Formula, Symmetry, System, experimental value, Theory, Remark, Result
Al3NiCoRu, #99, ε_biax = +1% in the (110) plane, -, r²SCAN, without LO-TO splitting, highest Γ-point phonon frequency 394 1/cm
InGaTe2, I4/mcm, -0.5% uniaxial strain along [100], -, MACE-MPA-0 (machine-learned potential), -, elastic strain energy 0.058 meV per atom; uniaxial stress (tension positive) -0.118 GPa
Al3In3P5Sb, #156, -, -, r²SCAN, without LO-TO splitting, highest Γ-point phonon frequency 443 1/cm
SnAlV6, #38, -, -, HISS, -, density of electronic states g(E) within roughly 0.2 eV on either side of the Fermi level 0.424 states/eV per atom
PdAu6, #123, -, -, SOGGA, -, density of electronic states g(E) within roughly 0.2 eV on either side of the Fermi level 0.315 states/eV per atom
Al4TiAg3, #123, -, -, r²SCAN, -, density ρ 6.123 g/cm^3; nearest-neighbor distance averaged over all atoms 2.821 Å; lattice constant a 2.879 Å; lattice parameter c 15.68 Å; average Ti-site bond length (8 nearest neighbors) 2.803 Å
Zn3CdO4, #25, -, -, PBEsol, without LO-TO splitting, highest Γ-point phonon frequency 526 1/cm
ilmenite-type TiMgO3, -, ε_biax = +3% in the (11-20) plane, "unstrained TiMgO3 (geikielite, R-3): band gap = 3.7 eV", HISS, -, calculated VBM–CBM gap 5.86 eV
hexagonal HfB2, -, -1.5% [11-20] uniaxial strain, unstrained HfB2 (P6/mmm): volume = 9.90 Å³/atom (diffraction), HSE06, -, volume per atom 9.8 Å^3/atom
FePt2Cu, P4/mmm, -, -, PBEsol, -, volume per atom 13.3 Å^3/atom
MoTaN2, #150, -, -, HSE06, -, calculated VBM–CBM gap 0.00 eV
Ga3PdMg2, #25, -, -, WC, doubtful, density of electronic states g(E) within roughly 0.2 eV on either side of the Fermi level 0.280 states/eV per atom